[LDA] titanium orthosilicate (TiSiO4) (space group No. 65): minimum optical phonon frequency ω_min at the Γ point (imaginary modes negative) = 115.0 cm-1
[LDA] MgZnO2 (space group No. 123): atomic volume = 9 Å3/atom
[PBEsol] Mn2NiO3 (space group P-3m1), -2.4% uniaxial strain along [0001], other dimensions held: calculated E_gap = 0.0 eV
[PBE] MnCoPd3Ni3 (space group No. 115), -3% biaxial strain in the (001) plane, other dimensions held: average distance from each atom to its closest neighbor = 2.530 Å, shortest Pd nearest-neighbour distance = 2.538 Å, longest Pd bond length in the first coordination shell = 2.710 Å
[PBE+D3(BJ)] Sr2SnPbO6 (space group No. 123), at 6 GPa: calculated E_gap = 0.0 eV
[SevenNet-l3i5 (machine-learned potential)] HfMo2N3 (space group P-3m1): polycrystalline shear modulus in the Voigt-Reuss-Hill approximation = 97.12 GPa, Young's modulus (Voigt–Reuss–Hill average) = 266.0 GPa, stiffness matrix element C11 = 420.4 GPa, stiffness matrix element C12 = 254.1 GPa, stiffness matrix element C13 = 281.9 GPa, stiffness matrix element C33 = 659.3 GPa
[PBE] Ba2ZrTiO6 (space group P4/mmm), +3% biaxial strain in the (001) plane, other dimensions held (remark: doubtful): electron band mass = 0.73 m_0
[PBE] LaLuTa2O8 (space group No. 3): atomic volume = 13 Å3/atom
[PBE] BaYSiH (space group No. 187) (remark: doubtful): electronic DOS in a window of about ±0.2 eV centered on the Fermi energy = 0.059 states/eV per atom
[PBEsol] MgLaTl (space group No. 189), -0.8% uniaxial strain along [11-20]: avg. transverse strain εT = 0.212 %
[PBE] epsilon-silver vanadium oxide, -1.5% uniaxial strain along [001] (remark: doubtful): electron band mass = 1.38 m_0
[r2SCAN+rVV10] Cs2AgTiF6 (space group Fm-3m): spin polarisation in the vicinity of the Fermi level = 99.92 %, maximum atom-resolved spin moment = 0.908 Bohr magnetons
[rVV10] CdSn5S6 (space group Pm), -1.5% biaxial strain in the (010) plane: calculated E_gap = 0.7 eV
[PET-OMat-S+D3(BJ) (machine-learned potential)] Al8Te2Se3S3 (space group No. 156): bulk elastic modulus = 31 GPa
[r²SCAN] hexagonal zinc sulfide, +1% biaxial strain in the (0001) plane: E_strain = 1.678 meV per atom, average in-plane normal stress (+ tensile, − compressive) = 1.504 GPa
[PBE] YSc2InN4 (space group No. 119), -2% biaxial strain in the (001) plane (remark: doubtful): directionally averaged hole effective mass (harmonic mean) = 0.368 m_0
[EAM (force field)] CuZr (space group Pm-3m), +1.5% biaxial strain in the (111) plane: minimum optical phonon frequency ω_min at the Γ point (imaginary modes negative) = 189.0 cm-1
[MACE-MPA-0 (machine-learned potential)] RbCa4AsO3 (space group No. 187): polycrystalline shear modulus in the Voigt-Reuss-Hill approximation = 12.36 GPa, Young's modulus (Voigt–Reuss–Hill average) = 32.89 GPa, stiffness matrix element C11 = 85.99 GPa, stiffness matrix element C12 = 53.98 GPa, stiffness matrix element C13 = 11.31 GPa, stiffness matrix element C33 = 29.74 GPa
[r²SCAN] NaLiPd6 (space group No. 12): calculated E_gap = 0.0 eV
[PBEsol+U] BST50 (BaSrTi2O6) (space group No. 123), at 3 GPa: atomic volume = 12 Å3/atom
[rev-vdW-DF2] WMoSeTe2S (space group No. 156), +0.5% biaxial strain in the (0001) plane: out-of-plane strain normal to (0001) = -0.233 %
[PBE] BaSrReSnO6 (space group No. 156): minimum optical phonon frequency ω_min at the Γ point (imaginary modes negative) = -129.3 cm-1
[PBEsol] TaTi2Al6 (space group C222), at 5 GPa: electronic DOS in a window of about ±0.2 eV centered on the Fermi energy = 1.068 states/eV per atom
[MACE-MPA-0 (machine-learned potential)] YScGa2O6 (space group No. 146): stiffness matrix element C44 = 58.61 GPa, Voigt-Reuss-Hill Poisson ratio ν_VRH = 0.319, longitudinal sound velocity vl (polycrystalline) = 6.897 km/s, polycrystalline transverse sound velocity = 3.554 km/s, Debye temperature (elastic) = 522.5 K
[PBEsol] Ta2NbC3 (space group P-62m): atomic volume = 12 Å3/atom
[PBEsol] L12 Fe3Ni (space group Pm-3m): atomic volume = 11 Å3/atom
[r²SCAN] Ti3Mo3C2N4 (space group No. 164): electronic DOS in a window of about ±0.4 eV centered on the Fermi energy = 0.429 states/eV per atom
[MACE-MPA-0 (machine-learned potential)] Au3Ag5Sn8 (space group Pm): polycrystalline shear modulus in the Voigt-Reuss-Hill approximation = 9.72 GPa, Young's modulus (Voigt–Reuss–Hill average) = 27.56 GPa, Voigt-Reuss-Hill Poisson ratio ν_VRH = 0.418, longitudinal sound velocity vl (polycrystalline) = 2.771 km/s, polycrystalline transverse sound velocity = 1.040 km/s, Debye temperature (elastic) = 121.8 K
[PBE] α-molybdenum disilicide, +2.4% uniaxial strain along [001] (remark: without LO-TO splitting): highest phonon wavenumber at q = 0 (without LO–TO splitting) = 390 cm-1; vs lab value: unstrained MoSi2 (I4/mmm): highest zone-centre phonon 440 cm⁻¹ (Raman scattering)
[PET-OMat-S (machine-learned potential)] Zn2SeTe (space group No. 156): polycrystalline shear modulus in the Voigt-Reuss-Hill approximation = 22.71 GPa, Young's modulus (Voigt–Reuss–Hill average) = 58.63 GPa, stiffness matrix element C11 = 79.05 GPa, stiffness matrix element C12 = 35.54 GPa, stiffness matrix element C13 = 24.27 GPa, stiffness matrix element C33 = 94.59 GPa
[PBEsol] LiCaP (space group P-62m): electron band mass = 0.35 m_0
[PBE+U] Mg2NiV2O8 (space group No. 64): atomic volume = 11 Å3/atom